Simulation summary

rhombohedral CaCdO2 (space group R-3m, rhombohedral)
functional: PBEsol
lowest zone-center optical phonon frequency (negative if imaginary): 130.0 cm-1
average high-frequency dielectric constant: 4.758
orientationally averaged refractive index in the long-wavelength limit: 2.181
extraordinary minus ordinary refractive index: -0.045

monoclinic AgHg2InTeSe3 (space group Cm, monoclinic)
functional: PBEsol
theoretical electronic band gap: 0.0 eV

tetragonal In2CO (space group I-42d, tetragonal)
functional: SevenNet-0 (machine-learned potential)
Voigt–Reuss–Hill shear modulus: 33.81 GPa
E_VRH: 91.53 GPa
elastic stiffness constant C11: 128.4 GPa
elastic stiffness constant C12: 91.82 GPa
elastic stiffness constant C13: 89.10 GPa
elastic stiffness constant C33: 141.6 GPa

SrBaTi2N4 (space group P4mm)
functional: PBEsol
harmonic average of the effective mass of holes over crystal directions: 0.896 m_e
Voigt–Reuss–Hill shear modulus: 50.95 GPa
E_VRH: 134.1 GPa
elastic stiffness constant C11: 195.5 GPa
elastic stiffness constant C12: 151.9 GPa

Hf2Ti2CN2 (space group Imm2)
functional: MACE-MPA-0 (machine-learned potential)
E_f: -1.3 eV per atom

tetragonal Cd5Se4Te (space group I4/m, tetragonal)
functional: optB88-vdW
density of states within about 0.4 eV of the Fermi energy: 0.399 states/eV per atom

cubic CoAlSb (space group F-43m, cubic)
functional: optPBE-vdW
elastic stiffness constant C44: 51.09 GPa
ν_H: 0.298
longitudinal acoustic velocity (polycrystalline average): 5.144 km/s
transverse wave speed c_T in a polycrystalline solid: 2.761 km/s
elastic-constant Debye temperature T_D: 355.3 K

trigonal HfCrSi2C4 (space group P3m1, trigonal), lattice fixed to that of HfMoSi2C4
functional: r2SCAN
remark: without LO-TO splitting
highest Γ-point phonon frequency: 812 cm-1

tetragonal B2NP (space group P-4m2, tetragonal), external pressure of 8 GPa
functional: r2SCAN
remark: without LO-TO splitting
highest Γ-point phonon frequency: 948 cm-1

monoclinic Cd3In3P3Se2S (space group Cm, monoclinic)
functional: MACE-MPA-0 (machine-learned potential)
volume: 27 Å³ per atom

tetragonal ZrTi2GeO8 (space group I-4, tetragonal)
functional: HSE06
remark: doubtful: two programs disagree under PBEsol
E_f: -2.8 eV per atom

tetragonal Mo3Pt2Cu3 (space group P-4m2, tetragonal)
functional: PET-OMat-S (machine-learned potential)
E_f: 0.0 eV per atom

tetragonal ZrGe5Ta2C2 (space group I4/mmm, tetragonal)
functional: r2SCAN
density: 8.809 g/cm^3
average nearest-neighbour interatomic distance: 2.247 Å
a-axis lattice constant: 6.362 Å
unit-cell parameter c: 7.827 Å
average distance d_avg from Zr to the 2 nearest atoms: 2.126 Å
average distance d_avg from Ge to the 2 nearest atoms: 2.162 Å

MgAlInSe4 (space group Imma)
functional: r2SCAN+D3(BJ)
average electron effective mass: 0.33 m_e

PtPdAl2 (space group Fm-3m)
functional: r2SCAN
a-axis lattice constant: 6.115 Å
density: 10.32 g/cm^3
average nearest-neighbour interatomic distance: 2.648 Å

Ga3AlP3Sb (space group R3m)
functional: PET-OMat-S (machine-learned potential)
bulk modulus: 63 GPa

rhombohedral Ge4SSe2Te (space group R3m, rhombohedral)
functional: PBEsol
remark: doubtful: it relaxed to a cell whose proportions differ from the given one's by over 8%
E_f: -0.2 eV per atom

tetragonal SrAuSn (space group P4/nmm, tetragonal)
functional: SevenNet-l3i5 (machine-learned potential)
remark: without LO-TO splitting
highest Γ-point phonon frequency: 113 cm-1

rhombohedral LaCuO3, +1.2% strain applied along the [11-20] axis
functional: WC
volume: 11 Å³ per atom
measured: unstrained LaCuO3 (R-3c): volume 11.54 Å³/atom (diffraction)

triclinic Cs2Ag2HfSe3S (space group P1, triclinic)
functional: HSE06
highest Γ-point phonon frequency of the simulation cell: 356.2 cm-1
E_mix (ref. Cs2Ag2HfSe4 and Cs2Ag2HfS4, both C222): 0.310 meV per atom

monoclinic InGaSe2Te (space group Cm, monoclinic)
functional: optPBE-vdW
lowest zone-center optical phonon frequency (negative if imaginary): 12.83 cm-1

rhombohedral BaLuB2O6 (space group R-3, rhombohedral)
functional: SevenNet-0 (machine-learned potential)
bulk modulus: 68 GPa

tetragonal NiAlGe (space group P4/nmm, tetragonal)
functional: r2SCAN+rVV10
remark: doubtful: it includes the strain energy of another functional's geometry
E_f: -0.4 eV per atom

monoclinic YSc5N4 (space group C2/m, monoclinic)
functional: r2SCAN
density: 4.120 g/cm^3
average nearest-neighbour interatomic distance: 2.212 Å
a-axis lattice constant: 17.09 Å
b: 3.264 Å
unit-cell parameter c: 5.661 Å
cell angle beta (conventional cell): 109.3 deg

tetragonal HfNi2Si2 (space group I4/mmm, tetragonal), external pressure of 15 GPa
functional: PBEsol
density of states within about 0.2 eV of the Fermi energy: 0.528 states/eV per atom

Ba2ZnSi (space group Amm2)
functional: PBEsol+D3(BJ)
remark: doubtful: it includes the strain energy of another functional's geometry
E_f: -0.3 eV per atom

tetragonal MgSc2Ir (space group P4/mmm, tetragonal)
functional: LDA
density of states within about 0.2 eV of the Fermi energy: 0.629 states/eV per atom

monoclinic SrPbHgO2ICl (space group Cm, monoclinic)
functional: PBEsol
volume: 24 Å³ per atom

Sr2RuGa (space group R3m), +0.75% biaxial strain in the (0001) plane
functional: HSE06
volume: 33 Å³ per atom

tetragonal NiAu4Li (space group P4/mmm, tetragonal)
functional: SevenNet-l3i5 (machine-learned potential)
remark: without LO-TO splitting
highest Γ-point phonon frequency: 451 cm-1

WRhAl (space group P3112)
functional: SevenNet-l3i5 (machine-learned potential)
remark: without LO-TO splitting
highest Γ-point phonon frequency: 315 cm-1

tetragonal Al4PAs2Sb (space group P-42m, tetragonal)
functional: SCAN
remark: doubtful: it includes the strain energy of another functional's geometry
E_f: -0.5 eV per atom